MgZrSe2 (P63/mmc) by N12-SX -> calculated lowest direct band-gap energy E_dir 1.297 eV
Pb3Sn2S3Se2 (R3m), under 2 GPa by DFT-r2SCAN (remark: doubtful: the gap is so narrow that the bands may be crossed or inverted) -> calculated lowest direct band-gap energy E_dir 0.076 eV
In4Ga3P3As4 (R3m) by DFT-HSE06 -> calculated lowest direct band-gap energy E_dir 0.659 eV
SnGeO4 (Cmmm), ε_biax = -1.5% in the (001) plane by DFT-r2SCAN -> calculated lowest direct band-gap energy E_dir 1.950 eV
GaAl4P5 (Imm2) by DFT-HSE06 -> calculated lowest direct band-gap energy E_dir 2.374 eV
Cs4Pt2S2TeSe (Cm) by DFT-HSE06 -> calculated lowest direct band-gap energy E_dir 2.335 eV
Ruddlesden-Popper Sr2TiO4 (I4/mmm) by DD-r²SCANH -> calculated lowest direct band-gap energy E_dir 4.478 eV
Cd5Hg2S6Se (Imm2) by TPSS -> calculated lowest direct band-gap energy E_dir 0.470 eV
thortveitite-type scandium pyrogermanate by DFT-HSE06 -> calculated lowest direct band-gap energy E_dir 6.383 eV
La2CuSbS5 (Ima2) by DFT-PBEsol -> calculated lowest direct band-gap energy E_dir 1.488 eV [measured: band gap 2.06 eV]
In4N2PAs (I-4), +1.5% biaxial strain in the (001) plane by HSEsol -> calculated lowest direct band-gap energy E_dir 0.314 eV, E(ε) − E(0) 3.248 meV/atom, ⟨σ_∥⟩ (tension positive) 1.750 GPa
CuBiS2 (I-42d) by HSE12s -> calculated lowest direct band-gap energy E_dir 1.604 eV [measured: CuBiS2 (Pnma): band gap 1.65 eV]
NaMgAs (F-43m), in the NaMgSb lattice by DFT-HSE06 -> calculated lowest direct band-gap energy E_dir 0.777 eV
BaYAgSe3 (Cmcm), in the BaYAgTe3 lattice by DFT-HSE06 -> calculated lowest direct band-gap energy E_dir 2.476 eV
CsSnSe3 (P-1) by rSCAN -> calculated lowest direct band-gap energy E_dir 1.653 eV
Fr2CsK3Cl6 (C2/m) by rev-vdW-DF2 -> calculated lowest direct band-gap energy E_dir 4.445 eV
YInGe2O7 (C2), ε_biax = -1% in the (001) plane by vdW-DF-C09 -> calculated lowest direct band-gap energy E_dir 2.955 eV
BaPb2F6 (Immm) by OFR2 -> calculated lowest direct band-gap energy E_dir 4.813 eV
SrHfO3 (strontium hafnate) (C2/m) by HISS -> calculated lowest direct band-gap energy E_dir 6.110 eV [measured: SrHfO3 (Pnma): band gap 6.1 eV (film, spectroscopic ellipsometry)]
Al2BP3 (Imm2), +2.25% biaxial strain in (001), no Poisson relaxation by DD-r²SCANH -> calculated lowest direct band-gap energy E_dir 2.063 eV
BaSr5SSe3Te2 (Cm), uniaxial [100] strain of -0.8% by DFT-HSE06 -> calculated lowest direct band-gap energy E_dir 2.732 eV, E(ε) − E(0) 0.518 meV/atom, uniaxial normal stress (compression negative) -0.628 GPa
LiGaS2 (lithium thiogallate) (P-4m2) by MGGAC -> calculated lowest direct band-gap energy E_dir 3.442 eV [measured: LiGaS2 (Pna21): optical gap 4.02 eV (at 80 K, from a Tauc plot of absorption, on a single crystal)]
In4AlGaP4Sb2 (P1) by DFT-r2SCAN -> calculated lowest direct band-gap energy E_dir 0.534 eV
GaAlN2 (P4/nmm), +1.6% biaxial strain in the (001) plane, other dimensions held by TASK -> calculated lowest direct band-gap energy E_dir 3.422 eV